How well do first-principles methods describe LaIr2B2 (Fddd)?

### Debye temperature
| source | value | notes |
|---|---|---|
| r2SCAN | 304 K | calculated |
| expt. | 274 K | ceramic, calorimetric, specific heat |